Simulation summary

Rb2TaNbO6 (Imm2)
functional: GGA-PBEsol
elastic Debye temperature: 406.8 K

CdCsLiSe2 (I-4m2), with the lattice vectors of CsLiCdS2
functional: HSE
computed band gap: 2.89 eV

AlHfY (P4/nmm)
functional: r²SCAN
resistivity times mean free path, ρλ (along c): 21.25 10⁻¹⁶ Ω m²

ordered La3N2Te0.5S0.5 (C2/m)
functional: MACE-MPA-0 (machine-learned potential)
volume: 21.9 Å³/atom

F4InLa (C2/c)
functional: HSE
volume: 23.0 Å³/atom

Pd2CuSn4 (R-3m), at 3 GPa
functional: HISS
computed band gap: 0.00 eV

AgAlMg2S4 (I-42m)
functional: HSE
formation energy: -1.23 eV/atom

germanium(IV) fluoride (GeF4) (I-43m), at 6 GPa
functional: HSE06+D3
remark: without LO-TO splitting
highest zone-center phonon frequency: 771 cm-1

palladium (Pd), -0.75% (111) biaxial strain
functional: LDA
density of states within about 0.2 eV of the Fermi level: 2.238 states/eV per atom
mean Fermi velocity: 2.933 10⁵ m/s
Drude plasma energy (mean over directions): 7.406 eV
Drude plasma energy (in the basal plane): 7.533 eV
Drude plasma energy (along c): 7.146 eV
resistivity times mean free path, ρλ (mean over directions): 4.027 10⁻¹⁶ Ω m²
expt.: unstrained Pd (Fm-3m): plasma energy 5.46 eV (Drude fit by eye to infrared optical constants), plasma energy 5.67 eV (from infrared Drude fit, optical), plasma energy 5.5 eV

CdZn6S7 (R3m), +3.6% shear strain between [11-20] and [0001]
functional: HSE
mean distance to the nearest neighbour: 2.358 Å
shortest distance from S to its first shell of neighbours: 2.342 Å
longest distance from S to its first shell of neighbours: 2.535 Å

Al2InP2Sb (Imm2)
functional: PET-OMAD-S (machine-learned potential)
remark: without LO-TO splitting
highest zone-center phonon frequency: 423 cm-1

Ac3O4Br (P4/mmm)
functional: HISS
computed band gap: 4.03 eV

GaIrSc2 (Fm-3m)
functional: v2-sregTM
density of states within about 0.2 eV of the Fermi level: 0.461 states/eV per atom
mean Fermi velocity: 4.988 10⁵ m/s

ordered Ge0.5Si0.5O2 (Cmmm)
functional: r²SCAN
volume: 8.6 Å³/atom

Ge3SiSr (I4mm)
functional: PET-MAD-S 1.6 (machine-learned potential)
elastic constant C44: 12.05 GPa
Poisson's ratio (Hill average): 0.418
longitudinal speed of sound in a polycrystal: 3.733 km/s
transverse speed of sound in a polycrystal: 1.398 km/s
elastic Debye temperature: 169.2 K

NaLi3Be2Te3S (Cm)
functional: PET-MAD-S 1.6 (machine-learned potential)
highest zone-centre vibration of the computed cell: 547.3 cm⁻¹